Computed values

[r2SCAN] BaNb₃O₇N (Cm): volume = 15 Å³ per atom
[r²SCAN+U] CrMoO₄ (C2/c): volume = 12 Å³ per atom
[r2SCAN] Zr₃Ni₈In (R3m): volume = 14 Å³ per atom
[r2SCAN] Ni₇Rh (Fm3̄m): volume = 11 Å³ per atom
[r2SCAN] ordered ZrIn₀.₅Al₀.₅ (P4/mmm): volume = 21 Å³ per atom
[r2SCAN] MnGeO (Imm2): volume = 14 Å³ per atom
[r²SCAN+rVV10] C₁₂H₂₀O₄ (P2₁): volume = 7 Å³ per atom
[r2SCAN] Y₇Te (Cmcm): volume = 32 Å³ per atom
[r2SCAN] Hf5Mn4Ga (P4/mmm): volume = 17 Å³ per atom
[r2SCAN] Y₂PtGa₃ (Cm): volume = 20 Å³ per atom
[r2SCAN] ZrPt₈Al₂ (Immm): volume = 16 Å³ per atom
[r2SCAN] Ba₂CeBiO₆ (R3̄): volume = 17 Å³ per atom
[r2SCAN] RhAl₆ (Cmcm): volume = 16 Å³ per atom
[r²SCAN+rVV10] C16H13N3O3 (R3): volume = 10 Å³ per atom; vs lab value: volume 10.04 Å³/atom (125 K, diffraction)
[r2SCAN] Sr₂PdSi₂ (C2/m): volume = 25 Å³ per atom
[r²SCAN+rVV10] Rb₃LaTb₂Se₆ (C2/m): volume = 31 Å³ per atom